Simulation summary

* CaMg2S3 (C2/m): PET-OMAD-S (machine-learned potential) ΔEf -1.72 eV per atom
* Ti5CrSn2O (Cm): HSE06 density of electronic states g(E) within roughly 0.2 eV on either side of the Fermi level 0.514 states/eV per atom
* indium aluminum antimonide (In6AlSb7) (#146): vdW-DF3-opt1 atomic volume 34.0 A^3/atom
* tetragonal PdF2, started as Pnnm: SCAN+rVV10 atomic volume 13.2 A^3/atom; vs observed: volume = 13.64 Å³/atom (diffraction)
* Ca-Ag-Pb-Sn compound Ca2Ag2PbSn3 (#8), at 0.5 GPa: AM05 atomic volume 24.9 A^3/atom
* ordered In0.4Al0.6As0.8Sb0.2 (#44): WC calculated smallest direct gap 0.631 eV
* Nb-Ir-Mn compound Nb2Ir5Mn (#38): r2SCAN net spin moment 0.41 μB per atom
* iron cobalt silicide (Fe3CoSi4) (#146), +3.6% biaxial strain in the (0001) plane, other dimensions held: OFR2 net spin moment 0.38 μB per atom